BaCdTiSe4 (space group P4/nbm, No. 125) was studied in HSE, where its computed minimum direct band gap equals 2.869 eV. Within HISS, cadmium sulfide (CdS) (space group P6_3mc, No. 186) is found to have a computed minimum direct band gap of 2.573 eV. When CdS (F-43m) is measured, the band gap is 2.5 eV. Within r²SCAN, wurtzite gallium nitride ([1-100] axis strained by +2.4%, remaining dimensions unchanged) is found to have a computed minimum direct band gap of 2.102 eV. In experiments on unstrained GaN (wurtzite, P63mc), the band gap is 3.4 eV (at Γ). NbFe2In (space group Fm-3m, No. 225) ((110) plane strained biaxially by -1%) was studied in HSE, where its computed minimum direct band gap equals 1.606 eV, its energy difference ΔE with respect to the unstrained lattice equals 4.042 meV/atom and its average of the two in-plane principal stresses (tension taken as positive) equals -4.735 GPa.